Calculated properties

Ca3Ga2P4 (C2/c); HSE06; net spin moment: 0.00 μ_B/atom
Mg2N3Nb (P21/c), temperature: 600, bands: hse06, carriers: holes, doping: 19; AMSET without the carriers' screening of phonons (r²SCAN's bands fitted to HSE06's, with spin-orbit coupling); AMSET-calculated hole mobility μ_h at 600 K: 18 cm² V⁻¹ s⁻¹; μ_h (AMSET, 600 K, second-best axis): 10 cm² V⁻¹ s⁻¹; POP share of the total hole scattering rate at 600 K (pure crystal): 99 %; inverse hole lifetime due to polar phonons in the impurity-free crystal at 600 K: 117.1 per ps; μ_h (p = 10¹⁹ cm⁻³, 600 K, AMSET): 16 cm² V⁻¹ s⁻¹; AMSET electrical conductivity at 600 K for a hole concentration of 10¹⁹ cm⁻³: 25 S/cm
huntite-type yttrium gallium borate; r²SCANh; calculated energy gap: 6.61 eV
Al2Co3Hf (0001) surface (P-3m1); r2SCAN; surface energy per unit area: 2.60 J/m^2
LiSe2Y (R-3m); r2SCAN; mass density: 4.55 g/cm^3; ΔE vs. competing phases: -50 meV atom⁻¹; cohesive energy (E_coh): 4.66 eV atom⁻¹
Ir2SnSr2 (Immm); r²SCAN+rVV10; enthalpy of formation: -0.47 eV atom⁻¹
ilmenite-type zinc metatitanate (R-3); vdW-DF3-opt2; volume per atom: 10.4 A^3/atom
Ca4Bi2O (I4/mmm); r²SCAN+rVV10; enthalpy of formation: -1.76 eV atom⁻¹
C6Ta5Ti (C2/m); r2SCAN; imaginary part of the interband dielectric function averaged over 800–2500 nm: 11.2; mean absorption cross section per unit volume of a small sphere in water at wavelengths from 700 to 1350 nm: 5.5 μm² per μm³; mean absorption cross section per unit volume of a small sphere in water at wavelengths from 400 to 700 nm: 24.5 μm² per μm³
bismuth silicon oxide (211) surface (I23); r2SCAN; surface energy per unit area: 0.59 J/m^2
ordered Cd0.2Zn0.8Se (I-4m2); G0W0 from r²SCAN (with r²SCAN's spin-orbit coupling added); calculated smallest direct gap from G0W0 with spin-orbit coupling: 2.27 eV; calculated ΔE_g (direct minus fundamental, SOC-corrected G0W0): 0.00 eV
Ag2MgSe4Si (Pc); r²SCAN+rVV10; calculated energy gap: 1.75 eV
ordered Cd0.8Zn0.2O (Cmc21); HSE06; calculated minimum vertical gap between the valence and conduction bands: 1.29 eV; mass density: 6.47 g/cm^3; ΔE vs. competing phases: 18 meV atom⁻¹ [experiment: Cd0.8Zn0.2O (alloy, Fm-3m): optical gap = 2.52 eV (film, Optical gap)]
Bi3SeS3 (P21/m); r²SCAN+rVV10; shear modulus G: 15 GPa; Young's modulus E: 40 GPa
Mg3HgO4 (Pmn21); HSE06; lattice contribution to the thermal conductivity at 300 K, maximum over all directions (Boltzmann transport, HSE06): 14.18 W m⁻¹ K⁻¹; κ_L enhancement of the isotopically pure crystal over natural abundance at 300 K in HSE06: 3.1 %
CuV2O6 (P-1), (101) surface; r2SCAN; surface energy per unit area: 0.44 J/m^2
Ga2MgN4Si (I-42m); DD-r²SCANH with spin-orbit coupling; calculated energy gap: 4.96 eV
Mg3MnTe4 (P-4m2); Boltzmann equation in r²SCAN; coherence fraction κ_C/(κ_P + κ_C) at 300 K from r2SCAN BTE calculations: 0.63 %; r2SCAN BTE mode-averaged phonon linewidth normalized by frequency at 300 K: 0.90 %
Bi3Sr5 (P63/mcm); r²SCAN+rVV10; enthalpy of formation: -1.10 eV atom⁻¹
Zn3MnSe4 (P-43m); r2SCAN; mass density: 5.03 g/cm^3; ΔE vs. competing phases: 13 meV atom⁻¹; cohesive energy (E_coh): 3.08 eV atom⁻¹
ordered CuGa0.5Al0.5Se2 (I-4); AMSET without the carriers' screening of phonons (r²SCAN's bands fitted to HSE06's, with spin-orbit coupling); μ_n at 600 K from AMSET: 270 cm² V⁻¹ s⁻¹; maximum n-type power factor at 600 K (AMSET): 7.2 μW/(cm K²); Seebeck coefficient calculated with AMSET at 600 K and an electron concentration of 10¹⁹ cm⁻³: -164 μV K⁻¹; zT_max (n-type, 600 K, assumed κ_lat): 0.34; μ_e (AMSET, 600 K, second-best axis): 263 cm² V⁻¹ s⁻¹; polar optical phonon scattering rate of electrons in the pure crystal at 600 K: 36.0 per ps
O6TeY2 (P212121); r2SCAN; optical dielectric constant calculated with r2SCAN: 3.73
Ge5La8Se (I-4); r2SCAN; volume per atom: 29.1 A^3/atom
HgS3Zn2 (Cc); DD-RSH-CAM with spin-orbit coupling; calculated energy gap: 2.58 eV
ScGaN2 (Pna21); PBEsol, harmonic; lowest Γ-point optical phonon frequency (PBEsol, negative if imaginary): 126 cm-1; PBEsol maximum zone-center phonon frequency without the nonanalytic term: 664 cm-1; lowest phonon frequency at cell-doubling q-points (PBEsol, negative if imaginary): 83 cm-1; most negative imaginary-mode wavenumber calculated with the PBEsol functional (0 if none): 0 cm-1; maximum phonon frequency (PBEsol): 732 cm-1; average phonon frequency (PBEsol): 385 cm-1
BaGeO9Si3 (P-6c2); r²SCAN, of the electrons alone, at long wavelengths; optical birefringence: 0.021; refraction index: 1.672
Rb5Sb2As2 (C2/m); r2SCAN; mass density: 3.75 g/cm^3; ΔE vs. competing phases: 1 meV atom⁻¹; cohesive energy (E_coh): 2.18 eV atom⁻¹; density of states at the Fermi level: 0.27 per eV per atom
niobium(IV) sulfide (P-6m2); r²SCAN+rVV10 (remark: the magnetic order is undecided); net spin moment: 0.28 μ_B/atom
Mg3Hg2Se5 (C2); r²SCANh; volume per atom: 27.3 A^3/atom
cryptomelane KMn6O12 (I4/m); r²SCAN+U, with HSE06's ε∞; ε(0): 13.5
Ru7Ta (P-6m2); r2SCAN; volume per atom: 14.0 A^3/atom
magnesium carbodiimide (R-3m); r2SCAN; largest eigenvalue of κ_lat (r2SCAN, phonon BTE, T = 300 K): 26.77 W m⁻¹ K⁻¹